At the optB86b-vdW+U level, MgO2Sn in P4mm shows an average volume per atom of 17.6 Å^3/atom.

According to PET-OMat-S (machine-learned potential), N4Nb2TaV in P-6m2 (ordering with P-6m2 symmetry, 9% of pairs unlike) has a formation energy per atom of -1.14 eV atom⁻¹.

According to DFT-PBEsol, Al2As3GaInSb in P1 (ordering with P1 symmetry, 58% of pairs unlike) (remark: doubtful: it relaxed to a cell whose proportions differ from the given one's by over 8%) has an energy relative to the Cm ordering with 54% unlike pairs of 0.423 meV per atom.

According to DFT-PBEsol, Ba3Nb2O9Sr in P63/mmc (+0.75% strain applied along the [1-100] axis) (remark: doubtful) has an electron effective mass of 1.54 m_0.

According to DFT-PBE, AgBiO2 in R-3m has a calculated Eg of 0.82 eV.

According to AM05, Mg2Pb in Fm-3m (remark: without LO-TO splitting) has a top zone-centre optical mode of 232 cm^-1.

According to PET-MAD-S 1.6 (machine-learned potential), Pb3SiS8 in R-3m has an average volume per atom of 24.6 Å^3/atom.

Measurements on In2S6Zn3 (P3m1) find an optical gap of 2.74 eV (extrapolated as for an indirect gap, at room temperature, by diffuse reflectance, on a powder). According to hybrid DFT (HSE06), In2S6Zn3 in P3m1 (+2.25% strain applied along the [1-100] axis) has a calculated Eg of 0.84 eV.